DFT results

TiCaCl5 in C2/c, +1.5% uniaxial strain along [001]
functional: PET-OMat-S (machine-learned potential)
strain energy: 0.971 meV/atom
uniaxial tensile stress (negative in compression): 0.756 GPa

BiSbTe3, atomically thin sheet
functional: WC
theoretical E_g: 0.79 eV

aktashite (Hg3Cu6As4S12), -1.5% uniaxial strain along [0001]
functional: MACE-MPA-0+D3(BJ) (machine-learned potential)
average volume per atom: 20.0 A^3/atom
observed: unstrained Hg3Cu6As4S12 (R3): volume = 20.43 Å³/atom (diffraction)

Pd2Ni2GeSi3 in Pm
functional: optB86b-vdW
average DOS within approximately ±0.2 eV of the Fermi level: 0.298 states/eV per atom